First-principles data

Calculations on Cd4 Mg3 Zr1 [P4/mmm] with r²SCAN yield an unscreened plasma frequency of 4.69 eV, a √⟨v_F²⟩ of 7.24 ×10⁵ m/s, a λ × ρ<sub>0</sub> of 17.2 ×10⁻¹⁶ Ω m², a minimum plasma frequency of 4.09 eV, a highest plasma frequency ω<sub>p</sub> in any direction of 4.97 eV and a ρλ product along the best axis of 15.6 ×10⁻¹⁶ Ω m².

Calculations on LiGaV4O8 [I-4] with r2SCAN+U yield a Ga–O nearest-neighbor distance of 1.88 Å, a V–O nearest-neighbor distance of 1.94 Å and a Li–O nearest-neighbor distance of 1.95 Å.

Calculations on P1 Sc2 Tl1 [R-3m] with r²SCAN yield an ε″ (interband, 3 eV) of 14 and an ε″ (interband, 5 eV) of 5.6.

Calculations on Ag1 Zn1 Zr1 [P6<sub>3</sub>/mmc] with r²SCAN yield a mean Bader charge on zirconium atoms of 1.19 e, a mean Bader charge on silver atoms of -0.89 e and a mean Bader charge on zinc atoms of -0.30 e.

Calculations on BaScHO2 [P3221] with r²SCAN yield an effective mass of electrons in the (001) plane of 1.8 m_0 and an electron effective mass along the c axis of 2.1 m_0.

With r²SCAN, we obtain for Cu2 Y1 [P6/mmm] a volume of 18.2 Å³/atom. In the lab, Cu2 Y1 (Imma) shows a volume of 18.07 Å³/atom (diffraction).

Calculations on B2 Cd1 O6 Yb2 [C2/m] with r²SCAN yield a B 2p orbital occupancy per atom of 1.1, a barycentre of the filled part of the B 2p band referenced to the Fermi energy of -8.68 eV, an O 2p orbital occupancy per atom of 5.0 and a barycentre of the filled part of the O 2p band referenced to the Fermi energy of -7.02 eV.

With r²SCAN, we obtain for Nb1 Zn2 Zr3 [Cmmm] a mean imaginary part of the interband dielectric function from 800 to 2500 nm of 47.

With r2SCAN+rVV10 shifted to the HSE06 gap, we obtain for F3 O1 V1 [Pc] a refractive index n<sub>a</sub> at 589 nm of 1.90, a b-axis refractive index at 589 nm of 1.93 and a refractive index along c* at a wavelength of 589 nm of 2.00.

With r²SCAN, we obtain for Ag3GeF6 [Pnnm] a CIE L* of 41, an a* value of -5, a colour coordinate b* of -13 and a CIELAB chroma of 14.

With r²SCAN, we obtain for Al5 Ca1 Mg7 [Imm2] a modulus of rigidity of 30.0 GPa, a Young's modulus (Y) of 75.4 GPa, a Poisson ratio of 0.26, a mass per unit volume of 2.11 g/cc, a modulus of hydrostatic compression of 51.5 GPa and an elastic anisotropy index Aᵁ of 0.09.

With r²SCAN, we obtain for Co2Rh3Ir3 [Immm] a volume of 13.3 Å³/atom.

Calculations on Al2 Ni3 Si1 [Cmmm] with r²SCAN yield a mean imaginary part of the interband dielectric function from 800 to 2500 nm of 19.

Calculations on Al3 C3 Hf4 Nb2 [C2/c] with r²SCAN yield a Nb–C nearest-neighbor distance of 2.18 Å, a Hf–C nearest-neighbor distance of 2.25 Å and a Nb–Al nearest-neighbor distance of 2.91 Å.

With r2SCAN+U, we obtain for mullite-type Bi<sub>2</sub>Fe<sub>2</sub>Al<sub>2</sub>O<sub>9</sub> a C<sub>44</sub> of 63.9 GPa, a C<sub>55</sub> of 44.1 GPa and a C<sub>66</sub> of 73.2 GPa.

With r2SCAN+U, we obtain for La2 Li1 O6 W1 [P2<sub>1</sub>/c] an antiferromagnetic-to-paramagnetic transition temperature of 6.4 K, a T<sub>MF</sub> of 8.1 K, a Weiss temperature of -0.50 K, a magnon energy bandwidth of 6.2 meV, a highest magnon speed of 1.6 km s⁻¹ and a minimum spin-wave velocity of 1.3 km s⁻¹.